Simulation summary

Within r2SCAN, RuRhGa2 (P4/mmm) (remark: metallic, and in good metals electrons carry most of the heat) is found to have a κel at 300 K from the Wiedemann–Franz relation of 130 W/(m·K), a ratio of bulk modulus to shear modulus of 2.10, a speed of longitudinal sound waves of 5.84 km/s, a transverse sound velocity of 3.15 km/s, an average sound velocity of 3.51 km/s, a Debye temperature θD of 440 K and a glass limit of κ_lat of 1.2 W/(m·K).
Hf6N5 (C2/m) was studied in r2SCAN (remark: metallic, and in good metals electrons carry most of the heat), where its κel at 300 K from the Wiedemann–Franz relation equals 18 W/(m·K), its ratio of bulk modulus to shear modulus equals 1.84, its speed of longitudinal sound waves equals 5.62 km/s, its transverse sound velocity equals 3.15 km/s, its average sound velocity equals 3.51 km/s, its Debye temperature θD equals 449 K and its glass limit of κ_lat equals 1.2 W/(m·K).
La8AsSe3S4 (R-3m) was studied in r2SCAN+rVV10 (remark: metallic, and in good metals electrons carry most of the heat), where its electronic thermal conductivity at 300 K from the Wiedemann–Franz law (r2SCAN) equals 20 W/(m·K), its ratio of bulk modulus to shear modulus equals 1.90, its speed of longitudinal sound waves equals 4.77 km/s, its transverse sound velocity equals 2.65 km/s, its average sound velocity equals 2.95 km/s, its Debye temperature θD equals 294 K and its glass limit of κ_lat equals 0.63 W/(m·K).
InSnTe2 (R-3m) was studied in r2SCAN+rVV10 (remark: metallic, and in good metals electrons carry most of the heat), where its electronic thermal conductivity at 300 K from the Wiedemann–Franz law (r2SCAN) equals 12 W/(m·K), its ratio of bulk modulus to shear modulus equals 2.81, its speed of longitudinal sound waves equals 3.25 km/s, its transverse sound velocity equals 1.60 km/s, its average sound velocity equals 1.79 km/s, its Debye temperature θD equals 171 K and its glass limit of κ_lat equals 0.37 W/(m·K). Experimentally, Sn0.5In0.5Te (alloy, Fm-3m) has a Debye temperature of 165.9 K (doped, calorimetric, T^3 term of the low-temperature heat capacity).
Within r2SCAN, Tm2Au2Sn (P4_2/mnm) (remark: metallic, and in good metals electrons carry most of the heat) is found to have a κel at 300 K from the Wiedemann–Franz relation of 19 W/(m·K), a ratio of bulk modulus to shear modulus of 2.25, a speed of longitudinal sound waves of 3.46 km/s, a transverse sound velocity of 1.83 km/s, an average sound velocity of 2.04 km/s, a Debye temperature θD of 216 K and a glass limit of κ_lat of 0.50 W/(m·K).
Within r2SCAN, TmNiGa (Pnma) (remark: metallic, and in good metals electrons carry most of the heat) is found to have a κel at 300 K from the Wiedemann–Franz relation of 18 W/(m·K), a ratio of bulk modulus to shear modulus of 3.25, a speed of longitudinal sound waves of 3.95 km/s, a transverse sound velocity of 1.84 km/s, an average sound velocity of 2.07 km/s, a Debye temperature θD of 240 K and a glass limit of κ_lat of 0.64 W/(m·K).
V6IrGe (Pm-3) was studied in r2SCAN (remark: metallic, and in good metals electrons carry most of the heat), where its κel at 300 K from the Wiedemann–Franz relation equals 7.4 W/(m·K), its ratio of bulk modulus to shear modulus equals 2.07, its speed of longitudinal sound waves equals 6.45 km/s, its transverse sound velocity equals 3.50 km/s, its average sound velocity equals 3.90 km/s, its Debye temperature θD equals 490 K and its glass limit of κ_lat equals 1.3 W/(m·K).
Within r2SCAN, Tb2MgGe2 (P4/mbm) (remark: metallic, and in good metals electrons carry most of the heat) is found to have a κel at 300 K from the Wiedemann–Franz relation of 19 W/(m·K), a ratio of bulk modulus to shear modulus of 1.28, a speed of longitudinal sound waves of 4.72 km/s, a transverse sound velocity of 2.92 km/s, an average sound velocity of 3.22 km/s, a Debye temperature θD of 340 K and a glass limit of κ_lat of 0.74 W/(m·K).
Within r2SCAN, TaW7 (Im-3m) (remark: metallic, and in good metals electrons carry most of the heat) is found to have a κel at 300 K from the Wiedemann–Franz relation of 170 W/(m·K), a ratio of bulk modulus to shear modulus of 2.14, a speed of longitudinal sound waves of 5.15 km/s, a transverse sound velocity of 2.76 km/s, an average sound velocity of 3.08 km/s, a Debye temperature θD of 364 K and a glass limit of κ_lat of 0.93 W/(m·K).
Ti4MoIr3 (I4/mmm) was studied in r2SCAN (remark: metallic, and in good metals electrons carry most of the heat), where its κel at 300 K from the Wiedemann–Franz relation equals 22 W/(m·K), its ratio of bulk modulus to shear modulus equals 2.71, its speed of longitudinal sound waves equals 5.35 km/s, its transverse sound velocity equals 2.66 km/s, its average sound velocity equals 2.99 km/s, its Debye temperature θD equals 361 K and its glass limit of κ_lat equals 0.98 W/(m·K).
ZrMoSi (Pnma) was studied in r2SCAN (remark: metallic, and in good metals electrons carry most of the heat), where its κel at 300 K from the Wiedemann–Franz relation equals 18 W/(m·K), its ratio of bulk modulus to shear modulus equals 1.75, its speed of longitudinal sound waves equals 6.84 km/s, its transverse sound velocity equals 3.90 km/s, its average sound velocity equals 4.33 km/s, its Debye temperature θD equals 503 K and its glass limit of κ_lat equals 1.2 W/(m·K).
Within r2SCAN, ScNi2P2 (P-3m1) (remark: metallic, and in good metals electrons carry most of the heat) is found to have a κel at 300 K from the Wiedemann–Franz relation of 24 W/(m·K), a ratio of bulk modulus to shear modulus of 2.44, a speed of longitudinal sound waves of 6.43 km/s, a transverse sound velocity of 3.31 km/s, an average sound velocity of 3.70 km/s, a Debye temperature θD of 454 K and a glass limit of κ_lat of 1.2 W/(m·K).